First-principles data

DFT-r2SCAN gives monoclinic CuAgCdSiS₂Te₂ (C2) a formation energy of -0.38 eV per atom.
TM predicts that orthorhombic Ti₃Mo₃Al₂ intermetallic (Pmm2) (keeping the W₃Mo₃Al₂ lattice) has a density of states within about 0.2 eV of the Fermi level of 1.297 states/eV per atom.
r2SCAN+D3(BJ)-ATM gives AgCdInSe3 (Cm) a formation energy of -0.58 eV per atom.
DFT-r2SCAN predicts that 8H-ZnS (P63mc) (+0.8% biaxial strain in the (11-20) plane) has a strain normal to the (11-20) plane of -0.628 %.
SCAN+rVV10 predicts that NbPdPt (Imm2) (on the lattice of NbCoPd) has a density of states within about 0.2 eV of the Fermi level of 0.493 states/eV per atom and a mean Fermi velocity of 4.803 10⁵ m/s.
DFT-r2SCAN predicts that Ta3Ga (Pm-3n) has a density of states within about 0.2 eV of the Fermi level of 1.328 states/eV per atom.
DFT-r2SCAN predicts that Hf3TaSe6Te2 (P2/m) has a density of states within about 0.4 eV of the Fermi level of 0.282 states/eV per atom.
DFT-r2SCAN predicts that orthorhombic ordered Sn₀.₆Si₀.₄ (Imm2) (+1% strain along [010], no Poisson relaxation) has a mean distance to the nearest neighbour of 2.612 Å, a shortest distance from Si to its first shell of neighbours of 2.482 Å and a longest distance from Si to its first shell of neighbours of 2.640 Å.
MACE-MPA-0 (machine-learned potential) gives PdAl (P213) (+2.25% shear strain between [110] and [001]) (remark: without LO-TO splitting) a highest zone-center phonon frequency of 302 cm⁻¹.
DFT-r2SCAN predicts that tetragonal lanthanum iron antimonide (La₃FeSb) (P4mm) has a lattice constant a of 5.290 Å, a lattice constant c of 5.146 Å and a density of 6.852 g/cm³.
PBEsol+DMFT predicts that tetragonal FeNi₃ intermetallic (I4/mmm) (keeping the FePd₃ lattice) has a computed band gap of 0.00 eV.
B3LYP gives 4H-tin disulfide (P6₃mc) ([0001], [11̄00] shear strain component = +1.8%) a computed smallest direct gap of 2.997 eV. Experiment gives unstrained SnS2 (CdI2 type, P-3m1) a smallest direct gap of 2.88 eV (single crystal, forbidden direct transitions, optical absorption).
DFT-PBEsol gives tetragonal calcium yttrium sulfide (CaYS₂) (P4/mmm) a density of states within about 0.2 eV of the Fermi level of 0.279 states/eV per atom, a mean Fermi velocity of 8.133 10⁵ m/s, a shear modulus (Hill average) of 53.16 GPa, a Young's modulus (Hill average) of 131.4 GPa, an elastic constant C11 of 147.2 GPa and an elastic constant C12 of 79.28 GPa.
DFT-PBEsol gives trigonal scandium oxysulfide (P3̄m1) an elastic constant C13 of 97.53 GPa, an elastic constant C33 of 245.2 GPa, an elastic constant C44 of 94.92 GPa, a Poisson's ratio (Hill average) of 0.277, a longitudinal speed of sound in a polycrystal of 8.099 km/s and a transverse speed of sound in a polycrystal of 4.497 km/s.
vdW-DF-cx gives omega-titanium (+2.4% uniaxial deformation along [11̄00]) (remark: doubtful: the average over energy may be far from the value at the Fermi level itself, and can even change the other way) a density of states within about 0.2 eV of the Fermi level of 1.025 states/eV per atom.
PET-OMAD-S (machine-learned potential) predicts that CsCl-type CsI (Pm-3m) (at 0.5 GPa) (remark: without LO-TO splitting) has a highest zone-center phonon frequency of 61 cm⁻¹. In experiments on CsI (Pm-3m) at ambient pressure, the highest zone-centre phonon is 63.71 cm⁻¹ (measured phonon dispersion).
DFT (LDA) gives tetragonal Ag₂ZnSiTe₄ (I4̄2m) a volume of 28.8 Å³ per atom.
BLYP predicts that monoclinic LaYSc₂Au₄Ga₄ (C2/m) (remark: doubtful: it includes the strain energy of another functional's geometry) has an energy of mixing from YScAu2Ga2 and LaScAu2Ga2 in the P-3m1 structure of 9.317 meV/atom.
DFT-r2SCAN predicts that monoclinic Ge₂SnTeS₃ (Cm) (remark: doubtful: it relaxed to a cell whose proportions differ from the given one's by over 8%) has a formation energy of -0.21 eV per atom.
DFT-r2SCAN gives cubic LaYPd₂ intermetallic (Fm3̄m) (keeping the LaYAg₂ lattice) a density of states within about 0.2 eV of the Fermi level of 0.684 states/eV per atom, a mean Fermi velocity of 5.808 10⁵ m/s, a Drude plasma energy (mean over directions) of 5.062 eV and a resistivity times mean free path, ρλ (mean over directions) of 11.82 10⁻¹⁶ Ω m².
GFN1-xTB (tight binding) predicts that In2Al5P3As4 (R3m) (-1.5% uniaxial strain along [0001]) has an energy relative to the unstrained cell of 1.473 meV/atom and a uniaxial stress, positive in tension of -1.369 GPa.
OFR2 gives rhombohedral indium bismuth selenide (In₂BiSe) (R3̄m) a density of states within about 0.2 eV of the Fermi level of 0.383 states/eV per atom and a mean Fermi velocity of 8.901 10⁵ m/s.
TASK predicts that trigonal Ba₃SSe₂ (P3̄m1) has a mean electron effective mass of 0.44 electron masses.
DFT-PBEsol predicts that tetragonal AuPt₂Zn intermetallic (P4/mmm) has a lowest optical phonon at the zone centre (negative if imaginary) of 88.34 cm⁻¹.
MACE-MPA-0 (machine-learned potential) predicts that cubic ordered Mg₀.₅Zn₀.₅Sr (Fm3̄m) has a shear modulus (Hill average) of 14.38 GPa, a Young's modulus (Hill average) of 35.15 GPa, an elastic constant C11 of 34.78 GPa, an elastic constant C12 of 14.19 GPa, an elastic constant C44 of 18.00 GPa and a Poisson's ratio (Hill average) of 0.222.
HISS predicts that monoclinic potassium thorium copper sulfide (K₂ThCu₂S₄) (C2/m) has a volume of 23.4 Å³ per atom.
DFT-PBEsol predicts that tetragonal Y₃Zn intermetallic (P4/mmm) has a density of states within about 0.2 eV of the Fermi level of 1.219 states/eV per atom, a mean Fermi velocity of 2.511 10⁵ m/s, a shear modulus (Hill average) of 30.47 GPa, a Young's modulus (Hill average) of 75.72 GPa, an elastic constant C11 of 88.32 GPa and an elastic constant C12 of 26.75 GPa.
DFT-PBEsol gives monoclinic Cd₂SiGeP₂Bi₂ (C2) a shear modulus (Hill average) of 20.42 GPa, a Young's modulus (Hill average) of 54.17 GPa, a highest zone-centre vibration of the computed cell of 407.3 cm⁻¹, an energy of mixing from CdGePBi and CdSiPBi in the I212121 structure of -1.110 meV/atom, a Poisson's ratio (Hill average) of 0.327 and a longitudinal speed of sound in a polycrystal of 3.561 km/s.
PBEsol on HSE06 bands with spin–orbit coupling gives SnSi5 (I-4m2) (-1.5% uniaxial strain along [001]) (remark: doubtful) an electron mobility at 300 K (mean over directions) of 864.4 cm²/(V s), an electron mobility at 300 K (along the stress) of 97.52 cm²/(V s), an electron mobility at 300 K (across the stress, on average) of 1248 cm²/(V s), a hole mobility at 300 K (mean over directions) of 2811 cm²/(V s) and a hole mobility at 300 K (along the stress) of 2556 cm²/(V s).
DFT-PBEsol predicts that monoclinic In₃BSbPAs₂ (Cm) has a lowest optical phonon at the zone centre (negative if imaginary) of 27.13 cm⁻¹.
PBEsol+D3(BJ) predicts that tetragonal AlB₄N₅ (I4̄) has a mean electron effective mass of 0.40 electron masses.
optB88-vdW gives tetragonal CoAuIn₄ intermetallic (P4/mmm) a density of states within about 0.2 eV of the Fermi level of 0.638 states/eV per atom.